DFT results

Q: What does PET-OMat-S (machine-learned potential) give for Ag3SbO4 (space group P-43n)?
A: The cell volume per atom is 16 Å3/atom.

Task: estimate the MS-B86bl result for In3AlN3P (space group Cm).
Answer: cell volume per atom 17 Å3/atom

Q: What does r2SCAN give for TaNb₅S₆ (space group No. 162) (+1% equibiaxial strain in (0001))?
A: The computed band gap Eg is 0.0 eV.

Q: What does PBEsol give for Mg₅ZnO₆ (space group No. 164)?
A: The cell volume per atom is 9 Å3/atom.

Task: estimate the r2SCAN+rVV10 result for GeNb₃C₃Sn (space group No. 25) (+1% equibiaxial strain in (001)).
Answer: lattice parameter along the a axis 3.504 Å, length of lattice vector b 3.519 Å, c-axis lattice parameter 10.97 Å, density 6.213 g cm⁻³, average nearest-neighbor distance 2.152 Å and shortest C–neighbor distance in the first coordination shell 2.032 Å

Task: estimate the PBEsol result for Al₆NP₅ (space group No. 156) (remark: without LO-TO splitting).
Answer: maximum zone-center phonon frequency (no LO-TO splitting) 688 cm-1

Q: What does r2SCAN give for Hf₂Co (space group No. 140)?
A: The computed band gap Eg is 0.0 eV.
In experiments on Hf2Co (E9_3, Fd-3m), the band gap is 0 eV (a metal, no gap).

Q: What does HSEsol+SOC give for TaAl₅ (space group No. 123)?
A: The DOS within ~0.2 eV of EF is 0.436 states/eV per atom.

Task: estimate the PBEsol result for Li₂BaTiO₄ (space group No. 121) (uniaxial strain ∥ [001]: +1.5%, transverse dimensions constant) (remark: without LO-TO splitting).
Answer: maximum zone-center phonon frequency (no LO-TO splitting) 711 cm-1

Q: What does OFR2 give for rutile GeO2 (space group P42/mnm) (-1.5% biaxial strain in the (110) plane)?
A: The elastic strain energy is 9.293 meV per atom and the mean in-plane normal stress in the tension-positive convention is -10.46 GPa.

Q: What does HSE06 give for CdLu2SiO6 (space group R-3)?
A: The computed band gap Eg is 4.8 eV.

Q: What does HSE06 give for Ga₅P₃AsSb (space group No. 160)?
A: The computed smallest direct gap is 0.584 eV.

Q: What does HSE06+D3(BJ) give for AgI (space group No. 67)?
A: The computed smallest direct gap is 3.547 eV.
In the lab, AgI (P63mc) shows a band gap of 2.8 eV.

Q: What does HSE06+BSE give for Mg₆GeO₈ (space group No. 225) (-1.5% equibiaxial strain in (001))?
A: The index of refraction at 589 nm (excitons included) is 1.815.

Task: estimate the LDA result for Hf₆NbCr₂In₃ (space group No. 65).
Answer: DOS within ~0.4 eV of EF 0.818 states/eV per atom

Q: What does evGW@r2SCAN give for KSe (space group No. 71)?
A: The computed smallest direct gap is 4.292 eV.

Q: What does PBEsol give for CoGeSTe (space group No. 8) (at the lattice parameters of SnGeSTe)?
A: The magnetization M is 0.2 μ_B/atom.

Task: estimate the vdW-DF3-opt2 result for Ta2AlC (space group R3m) (remark: doubtful: it includes the strain energy of another functional's geometry).
Answer: heat of formation -0.6 eV atom⁻¹

Q: What does MACE-MPA-0+D3(BJ) (machine-learned potential) give for kesterite Cu₂ZnGeS₄ (space group No. 82) (-3% equibiaxial strain in (110))?
A: The lowest zone-centre optic mode frequency (negative when imaginary) is 65.81 cm-1.

Task: estimate the r2SCAN result for Al₂CO (space group No. 115).
Answer: cell volume per atom 11 Å3/atom

Task: estimate the WC result for PtNiCu2Al4 (space group Pmmm) (remark: doubtful: it includes the strain energy of another functional's geometry).
Answer: heat of formation -0.5 eV atom⁻¹

Task: estimate the r2SCAN result for KAgO (space group No. 129).
Answer: lowest zone-centre optic mode frequency (negative when imaginary) -110.2 cm-1

Q: What does EAM (force field) give for Ti₂TaMo₃ (space group No. 65) (-1% axial strain in the [100] direction) (remark: without LO-TO splitting)?
A: The maximum zone-center phonon frequency (no LO-TO splitting) is 291 cm-1.

Task: estimate the SCAN result for Zn2Cd3SSe4 (space group Imm2) (+0.75% biaxial strain in the (001) plane).
Answer: computed band gap Eg 1.2 eV